Computed values

Within GW (G0W0@PBE), ordered GeS0.5Se0.5 (Pmn21, No. 31) (-1.5% axial strain in the [100] direction) is found to have a calculated lowest direct bandgap of 1.400 eV. Experiment gives unstrained GeS0.5Se0.5 (alloy, Pnma) a smallest direct gap of 1.38 eV (polarised absorption and photoreflectance).

Within GW (G0W0@PBE), ClLiPY (R3m, No. 160) is found to have a calculated lowest direct bandgap of 3.294 eV.

BaCaMgO8Sn2Sr (P3m1, No. 156) was studied in HSE06@PBE, where its calculated lowest direct bandgap equals 3.667 eV.

Within GGA-PBE, NaYF4 (R-3m) (at 7.5 GPa) is found to have a calculated lowest direct bandgap of 7.123 eV.

InO8Si2Ta (I-4m2, No. 119) was studied in GGA-PBE, where its calculated lowest direct bandgap equals 3.840 eV.

Within RPBE+U, Co4InLiSe8 (F-43m, No. 216) is found to have a calculated lowest direct bandgap of 0.900 eV.

Within optB88-vdW, GeSeSn2Te2 (P-3m1, No. 164) (strained +3.6% in shear between [0001] and [1-100]) (remark: doubtful: the gap is so narrow that the bands may be crossed or inverted) is found to have a calculated lowest direct bandgap of 0.198 eV.

ordered Rb0.5Li0.5F (C2/c, No. 15) (+2.4% axial strain in the [100] direction) was studied in HSE06@PBE, where its calculated lowest direct bandgap equals 8.585 eV.

Ge4S2SeTe (Pmm2) was studied in GGA-PBE, where its calculated lowest direct bandgap equals 0.459 eV.

Within GGA-PBEsol, BeSTeZn (Cm, No. 8) (ε_biax = +0.8% in the (001) plane) is found to have a calculated lowest direct bandgap of 1.811 eV.

Br8CdLi3Na3 (C2/m, No. 12) (ε_biax = +0.75% in the (100) plane) was studied in GGA-PBEsol, where its calculated lowest direct bandgap equals 3.272 eV.

trigonal selenium (-0.75% axial strain in the [11-20] direction) was studied in DFT-LDA (remark: doubtful: it relaxed to a cell whose proportions differ from the given one's by over 8%), where its calculated lowest direct bandgap equals 0.152 eV. Experiment gives unstrained Se (P3221) a smallest direct gap of 1.95 eV (at an unstated temperature).

Within GGA-PBE, ordered Ga1.5Al0.5O3 (R3, No. 146) is found to have a calculated lowest direct bandgap of 3.600 eV. In experiments on Ga1.5Al0.5O3 (alloy, monoclinic beta, C2/m), the band gap is 5.15 eV (film, XPS energy loss onset).

Within TPSS, HgMg3S2Se2 (P3m1, No. 156) (ε_biax = -1% in the (11-20) plane) is found to have a calculated lowest direct bandgap of 1.239 eV.

Cd2SSe (P3m1) (+3% uniaxial strain along [0001]) was studied in HSE, where its calculated lowest direct bandgap equals 1.214 eV.

Within GW (G0W0@PBE), CsBr (Fm-3m) (on the lattice of CsCl) is found to have a calculated lowest direct bandgap of 7.040 eV. Experiment gives unstrained CsBr (CsCl type, Pm-3m) a band gap of 7.3 eV (mostly low-temperature values).